{"compound": "gamma-germanium(IV) nitride", "space_group": "Fd-3m", "method": "PBEsol", "computed widest gap near the Fermi level [eV]": 2.120, "computed gap between filled and empty levels [eV]": 2.120}
{"compound": "Ga3SbAs2", "space_group": "P3m1", "method": "HSE06", "computed widest gap near the Fermi level [eV]": 0.239, "computed gap between filled and empty levels [eV]": 0.239}
{"compound": "monoclinic SnSi5C6", "space_group": "Cm", "system": "neutral antisite carbon on the silicon sublattice (site 5 of 5), 24-atom cell", "method": "PBE0@PBE", "computed widest gap near the Fermi level [eV]": 2.189, "computed gap between filled and empty levels [eV]": 2.189}
{"compound": "GeSSe", "system": "neutral sulfur vacancy in a sheet, 36-atom cell", "method": "HSE06", "computed widest gap near the Fermi level [eV]": 0.506, "computed gap between filled and empty levels [eV]": 0.000, "net spin moment of the cell [μB]": 0.000, "largest spin moment on one atom [μB]": 0.000}
{"compound": "cinnabar (HgS)", "space_group": "P3221", "system": "Sb substituting for S, 1 in 12", "method": "HSE06", "remark": "doubtful", "computed widest gap near the Fermi level [eV]": 0.854, "experimental value": "undoped HgS (P3221): band gap 2.0 eV"}
{"compound": "tetragonal ordered Hf0.25Zr0.25Ti0.5O2", "space_group": "I-4", "system": "neutral titanium vacancy (site 1 of 2), 24-atom cell", "method": "r²SCANh", "computed widest gap near the Fermi level [eV]": 2.142, "computed gap between filled and empty levels [eV]": 1.649, "net spin moment of the cell [μB]": 4, "largest spin moment on one atom [μB]": 0.750}
{"compound": "w-boron nitride", "method": "AM05", "computed widest gap near the Fermi level [eV]": 5.068, "computed gap between filled and empty levels [eV]": 5.068, "experimental value": "BN (hexagonal, P63/mmc): band gap 5.97 eV (bulk)"}
{"compound": "tetragonal ordered Si0.75Sn0.25", "space_group": "P-4m2", "system": "under +1.6% of biaxial strain in the (001) plane", "method": "PBE", "computed widest gap near the Fermi level [eV]": 0.385, "computed gap between filled and empty levels [eV]": 0.385}
{"compound": "cubic barium chloride", "system": "neutral native chlorine interstitial, 24-atom cell", "method": "PBE+D3(BJ)", "computed widest gap near the Fermi level [eV]": 5.198, "computed gap between filled and empty levels [eV]": 0.000}
{"compound": "trigonal InGa4AlP6 (indium gallium aluminum phosphide)", "space_group": "P3m1", "method": "optB88-vdW", "computed widest gap near the Fermi level [eV]": 1.038, "computed gap between filled and empty levels [eV]": 1.038}
{"compound": "Ge3SiO8", "space_group": "C2", "system": "Al substituting for Ge (site 2 of 2), 1 in 6", "method": "r2SCAN", "computed widest gap near the Fermi level [eV]": 4.591, "computed gap between filled and empty levels [eV]": 0.180}
{"compound": "cubic ordered Zn2Sn0.5Si0.5O4", "space_group": "F-43m", "method": "HSE06", "computed widest gap near the Fermi level [eV]": 3.005, "computed gap between filled and empty levels [eV]": 3.005}